First-principles data

## AlMo2TaB8 (P6/mmm)
PET-OMAD-S (machine-learned potential) results
atomic volume: 9 Å^3/atom

## NaAgCdS2 (P3m1)
DFT (r2SCAN) results
atomic volume: 22 Å^3/atom

## PdLi2Sb (F-43m)
rev-vdW-DF2 results
atomic volume: 16 Å^3/atom

## NbHf2CN2 (I4mm)
DFT (PBEsol) results
atomic volume: 11 Å^3/atom

## PbPd2Mn (Fm-3m), under biaxial strain of +1.2% in the (001) plane
TM results
atomic volume: 17 Å^3/atom

## AgIr2Ru (P3m1)
hybrid DFT (HSE06) results
atomic volume: 15 Å^3/atom

## 4H-SiC (P63mc), +1.5% biaxial strain in the (10-10) plane
GFN1-xTB (tight binding) results
atomic volume: 12 Å^3/atom
observed: unstrained SiC (24-layer polytype, R3m): volume = 10.37 Å³/atom (diffraction)

## ordered SnS0.25Se0.25Te0.5 (R-3m), P = 1.5 GPa
DFT (LDA) results
atomic volume: 27 Å^3/atom

## Mg3Zn2O5 (R-3m), at 4 GPa
DFT (PBEsol) results
atomic volume: 9 Å^3/atom

## Ca2AlAsO6 (Fm-3m)
DFT (LDA) results
atomic volume: 10 Å^3/atom

## AlCo2Ge2 (P-3m1), under biaxial strain of +1% in the (0001) plane
HSEsol+SOC results
atomic volume: 13 Å^3/atom

## WS2 (tungsten disulfide) (R-3m)
GFN1-xTB (tight binding) results
atomic volume: 16 Å^3/atom
observed: WS2 (R3m): volume = 17.74 Å³/atom (diffraction)

## Zn2BeS3 (Imm2), P = 6 GPa
DFT (r2SCAN) results
atomic volume: 17 Å^3/atom

## Cu2NiMo (P4mm)
DFT (PBEsol) results
atomic volume: 12 Å^3/atom

## ordered Mg0.75Zn1.25Ge (P-43m)
r2SCAN+D3(BJ)-ATM results
atomic volume: 19 Å^3/atom

## Rh2In2Sn (P-3m1), +1.5% biaxial strain in the (0001) plane
HSEsol results
atomic volume: 19 Å^3/atom